Sr2Sb2O2S3 (space group C2/m) (+1.2% biaxial strain in the (001) plane) was studied in DFT (LDA), where its computed E_gap equals 0.98 eV. When unstrained Sr2Sb2O2S3 (P21/c) is measured, the band gap is 2.44 eV (powder, diffuse reflectance).
Zr2NiSi2 (space group P4/mbm, tetragonal) was studied in rSCAN, where its atomic volume equals 16.0 A^3/atom.
Within PET-OMAD-S (machine-learned potential), CaRhSiN (space group P4/nmm, tetragonal) (remark: without LO-TO splitting) is found to have a highest phonon wavenumber at q = 0 (without LO–TO splitting) of 977 cm^-1.
Ti2PtAl3 (space group P3m1, trigonal) was studied in r2SCAN+SOC, where its atomic volume equals 16.2 A^3/atom.
Within r2SCAN+rVV10, Mo2RuNi (space group P4/mmm, tetragonal) is found to have an atomic volume of 13.6 A^3/atom.
Within PET-MAD-S 1.6 (machine-learned potential), Sr3AsBr3 (space group Pm-3m) is found to have an enthalpy of formation of -2.21 eV atom⁻¹.
Within r2SCAN+D3(BJ), Zr2SnS5Se (space group P3m1, trigonal) (at 2 GPa) is found to have a dilatation ΔV/V of -5.244 %.
Cd4MgBeSe5Te (space group Cm, monoclinic) was studied in DFT-PBEsol (remark: doubtful), where its mean clamped-ion dielectric constant equals 7.057 and its directionally averaged long-wavelength refractive index equals 2.656.
Si3CGe2 (space group I-4m2) was studied in optPBE-vdW, where its atomic volume equals 17.7 A^3/atom.
CdZn3SnO6 (space group R3m, rhombohedral) was studied in DFT-PBEsol, where its bulk modulus B0 equals 138 GPa.
Within DFT-HSE06, CoAuSn (space group I4/mmm, tetragonal) is found to have a density of states N(E) averaged over approximately EF ± 0.2 eV of 0.377 states/eV per atom.
HgPSeS2 (space group C2/m) was studied in r2SCAN+D3(BJ), where its enthalpy of formation equals -0.28 eV atom⁻¹.
NbSeS4 (space group C2/c, monoclinic) was studied in rVV10, where its enthalpy of formation equals -0.50 eV atom⁻¹.
Within DFT-r2SCAN, Mg5NiO6 (space group C2/m, monoclinic) is found to have an atomic volume of 9.2 A^3/atom.
CsLi2As (space group R-3m, rhombohedral) was studied in DFT-PBEsol, where its hole effective mass mh* harmonically averaged over directions equals 0.351 m_e, its shear modulus (VRH average) equals 13.63 GPa, its VRH-averaged elastic modulus E equals 33.42 GPa, its C11 equals 65.01 GPa and its C12 equals 9.70 GPa.
PdCuPO (space group P4/nmm, tetragonal) was studied in DFT-HSE06, where its bulk modulus B0 equals 46 GPa.